Compound & Space group & System & Theory & Remark & Result & experiment \\
\hline
Na$_2$Hg$_7$ & R$\bar{3}$m, No. 166 & spin-restricted & DFT-r2SCAN & - & V/N 24.8 Å³/atom & - \\
SrLu3GaSiO9 & P21/c & - & DFT-r2SCAN & - & shear modulus μ 68.8 GPa; Young's modulus 176 GPa & - \\
Cd$_3$InAsS$_3$ & P3m1, No. 156 & - & DFT-HSE06 & - & calculated minimum direct band gap 1.07 eV; calculated SOC-corrected band gap 0.93 eV & - \\
HgBe$_3$Te$_4$ & C2, No. 5 & - & HSEsol & without LO-TO splitting & highest-frequency Γ mode without LO–TO splitting 507 cm^-1 & - \\
NaAlGe$_2$Si & P3m1, No. 156 & - & r2SCAN+rVV10 & - & V/N 21.2 Å³/atom & - \\
Ag2ZnSiTe4 & I-42m & (102) surface & DFT-r2SCAN & - & ionization energy 5.29 eV & - \\
TaW & Fd-3m & - & r2SCAN, from the Fermi surface & - & direction-averaged plasma frequency 7.86 eV & - \\
NaLiZn$_3$Ge$_3$P$_4$S$_4$ & P$\bar{4}$, No. 81 & - & DFT-HSE06 & - & calculated minimum direct band gap 2.41 eV; mass density 3.44 g/cm^3; ΔE vs. competing phases 40 meV/atom & - \\
Mn2Os3C & P-6m2 & - & a learned potential, on a structure that the potential relaxed and DFT didn't & - & MLIP-relaxed volume (no DFT relaxation) 11.50 Å³/atom; E$_f$ (MLIP energy and geometry, not DFT-relaxed) 0.038 eV/atom; energy relative to competing phases from a machine-learning potential, on a geometry optimized with the potential but not with DFT 65 meV/atom & - \\
Mg$_3$Sn$_2$ & R$\bar{3}$c, No. 167 & - & DFT-r2SCAN & - & V/N 25.1 Å³/atom & - \\
vanadium(II) sulfide & P6$_3$/mmc, No. 194 & - & DFT-r2SCAN & - & mass density 4.40 g/cm^3; ΔE vs. competing phases -101 meV/atom; cohesive energy (E$_{coh}$) 5.13 eV/atom & density = 4.89 g/cm³ (hexagonal, theoretical density) \\
LiRu$_8$N & P3m1, No. 156 & - & DFT-r2SCAN & - & formation enthalpy -0.01 eV/atom & - \\
Li$_2$BaSiSe$_4$ & I$\bar{4}$2m, No. 121 & (211) face & r2SCAN+rVV10 & - & γ$_{surf}$ 0.59 J m-2 & - \\
Cr$_3$Rh$_2$O$_{12}$ & R$\bar{3}$, No. 148 & - & r2SCAN+U & - & mass density 3.73 g/cm^3; ΔE vs. competing phases 42 meV/atom & - \\
Y7ScO12 & C2/c & - & DFT-HSE06 & - & calculated minimum direct band gap 5.54 eV & - \\
La$_2$Se$_3$O$_9$ & P$\bar{1}$, No. 2 & temperature: 300 & Boltzmann equation in PET-MAD, on a structure that the potential relaxed and DFT didn't & - & wave-like tunneling fraction of κ$_L$ at room temperature from the Boltzmann transport equation with a machine learning potential 32.33 %; relative contribution of four-phonon processes to the scattering of heat-carrying modes at room temperature, from the Boltzmann transport equation with a machine-learned potential 16.1 %; thermal-conductivity-weighted median phonon mean free path at room temperature from the BTE with a machine-learning interatomic potential 11.1 nm; phonon thermal conductivity along a at room temperature from the BTE with MLIP force constants 1.00 W/(m K); bb component of the lattice thermal conductivity tensor at room temperature (BTE with MLIP force constants) 1.04 W/(m K); c-axis lattice thermal conductivity at room temperature from the Boltzmann transport equation with a machine-learned potential 1.16 W/(m K) & - \\
CdTiO3 & Pna21 & - & r2SCANh & - & calculated electronic band gap 3.73 eV & CdTiO3 (Pnma): band gap = 2.8 eV (powder, diffuse reflectance) \\
InSn & I4$_1$md, No. 109 & - & DFT-PBEsol & - & formation enthalpy 0.03 eV/atom & - \\
Al$_3$Se$_4$ & R$\bar{3}$m, No. 166 & - & r2SCAN+rVV10 & - & polarised reflectance contrast ΔR at 633 nm 3 points & - \\
Cr2BeSi3 & P3112 & - & DFT-r2SCAN & - & mass density 4.86 g/cm^3; ΔE vs. competing phases 100 meV/atom; cohesive energy (E$_{coh}$) 4.30 eV/atom; total DOS at the Fermi energy 0.38 per eV per atom & - \\
TaIr$_3$B$_4$ & P6$_3$/m, No. 176 & - & DFT-r2SCAN & - & shear modulus μ 100 GPa; Young's modulus 268 GPa & - \\
SrAc$_2$Si$_2$O$_8$ & R$\bar{3}$m, No. 166 & - & r2SCAN+rVV10 & - & static dielectric constant κ 26.1 & - \\
LuAuGe & F-43m & - & DFT-r2SCAN & - & formation enthalpy -0.78 eV/atom & - \\
SrCa$_4$Ir & C2/c, No. 15 & - & DFT-r2SCAN & - & mass density 3.10 g/cm^3; cohesive energy (E$_{coh}$) 3.03 eV/atom; total DOS at the Fermi energy 0.664 per eV per atom & - \\
YSiS & P3m1, No. 156 & - & DFT-PBEsol & - & shear modulus μ 48 GPa; Young's modulus 124 GPa & - \\
Cs$_2$P$_4$O$_{11}$ & Fmm2, No. 42 & - & HSEsol & - & calculated electronic band gap 6.89 eV & - \\
Rb$_5$SnP$_3$ & P2$_1$/c, No. 14 & - & r2SCAN+rVV10 & - & V/N 32.9 Å³/atom & - \\
BaScSnWO$_5$N & Cm, No. 8 & - & DFT-r2SCAN & - & V/N 13.9 Å³/atom & - \\
ZrNbAs & Pnma & - & DFT-r2SCAN & - & V/N 18.3 Å³/atom & - \\
ordered BeGe$_{0.5}$Si$_{0.5}$N$_2$ & I$\bar{4}$, No. 82 & - & DFT-HSE06 & - & calculated minimum direct band gap 4.83 eV; calculated SOC-corrected band gap 4.70 eV; mass density 4.17 g/cm^3; ΔE vs. competing phases 8 meV/atom & - \\
Ni$_2$FeS$_3$ & Pnma, No. 62 & - & DFT-r2SCAN & - & mass density 5.20 g/cm^3; ΔE vs. competing phases 33 meV/atom; cohesive energy (E$_{coh}$) 4.28 eV/atom; total DOS at the Fermi energy 0.10 per eV per atom & - \\
Si$_{13}$As$_9$ & P2/m, No. 10 & - & DFT-r2SCAN & - & shear modulus μ 19 GPa; Young's modulus 44 GPa & - \\